r2SCAN meta-GGA predicts that Ti15ReS32 (space group Cm, monoclinic) has a volume of 19.6 Å³ per atom.

r2SCAN+rVV10 gives wurtzite-stannite Li2CdGeS4 a volume of 21.0 Å³ per atom. Experiment gives it a volume of 21.10 Å³/atom (296 K, diffraction).

r2SCAN meta-GGA predicts that Ba6Sc2Al4O15 (space group Cc, monoclinic) has a volume of 14.7 Å³ per atom.

r2SCAN meta-GGA predicts that Cs8Hg7NiH8F48 (space group Cm, monoclinic) has a volume of 16.3 Å³ per atom.

vdW-DF3-opt2 gives gallium(III) telluride (Ga2Te3) (space group Cc, monoclinic) a volume of 31.5 Å³ per atom.

r2SCAN meta-GGA gives rocksalt zirconium monoarsenide (spin polarisation off) a volume of 20.3 Å³ per atom. Measurements on ZrAs (P63/mmc) find a volume of 20.16 Å³/atom (diffraction).

HSE06 hybrid DFT gives Na3AgSn2O6 (space group C2/m, monoclinic) a volume of 12.5 Å³ per atom.

HSE06 hybrid DFT gives Sr7Ag8Cr(AsO4)8 (space group P1, triclinic) a volume of 15.0 Å³ per atom.

r2SCAN+rVV10 predicts that Mo3Ni3N (space group Fd-3m, cubic) has a volume of 11.6 Å³ per atom.

DFT (PBEsol) predicts that Sc8Ti9WB36 (space group R-3m, rhombohedral) has a volume of 8.9 Å³ per atom.

r2SCAN meta-GGA predicts that ordered Mg0.5Cd0.5SiP2 (space group I-4, tetragonal) has a volume of 21.0 Å³ per atom.

r2SCAN meta-GGA predicts that ScFe6Sn6 (space group P6/mmm, hexagonal) has a volume of 17.1 Å³ per atom.

r2SCAN meta-GGA predicts that BaAg6F12 (space group R-3m, rhombohedral) has a volume of 14.6 Å³ per atom.

r2SCAN meta-GGA predicts that Mg2ZnBN3 (space group P6_3/mmc, hexagonal) has a volume of 12.1 Å³ per atom.

r2SCAN meta-GGA gives ScMn4Al8 (space group I4/mmm, tetragonal) a volume of 15.0 Å³ per atom. Experiment gives it a volume of 14.99 Å³/atom (diffraction).

r2SCAN meta-GGA predicts that AuCu3-type YPd3 has a volume of 17.2 Å³ per atom. Measurements on it find a volume of 16.89 Å³/atom (diffraction).

r2SCAN+rVV10 gives AgCu3In4Se8 (space group P1, triclinic) a volume of 25.0 Å³ per atom.

r2SCAN meta-GGA gives Ti5Ga3O (space group P6_3/mcm, hexagonal) a volume of 14.4 Å³ per atom.

r2SCAN meta-GGA predicts that Gd2Co2In (space group Cmmm, orthorhombic) has a volume of 21.4 Å³ per atom.

r2SCAN+rVV10 predicts that TbAgAs2 (space group Pnma, orthorhombic) has a volume of 20.3 Å³ per atom.

HSE06 hybrid DFT gives zinc orthotitanate (Zn2TiO4) (space group P4_322, tetragonal) a volume of 10.8 Å³ per atom. Measurements on it find a volume of 10.81 Å³/atom (diffraction).

r2SCAN+rVV10 predicts that ordered Mg0.6Hg0.4Te (space group I-4m2, tetragonal) has a volume of 34.0 Å³ per atom.

r2SCAN meta-GGA predicts that LaNiCd (space group P-62m, hexagonal) has a volume of 22.0 Å³ per atom.

HSE06 hybrid DFT gives CdGaPS (space group R3m, rhombohedral) a volume of 22.6 Å³ per atom.